[r²SCAN] strontium manganate(VI) (SrMnO4) in I41/amd, No. 141: V/N = 15.3 Å3/atom
[r²SCAN+rVV10] KCuCoSe2 in Cccm, No. 66: V/N = 21.4 Å3/atom
[HSE06+D3] VN2Br2 in Immm, No. 71: V/N = 21.5 Å3/atom
[PBE] scandium orthovanadate (ScVO4) in P6422, No. 181: V/N = 21.1 Å3/atom [lab value: ScVO4 (I41/amd): volume 11.72 Å³/atom (diffraction)]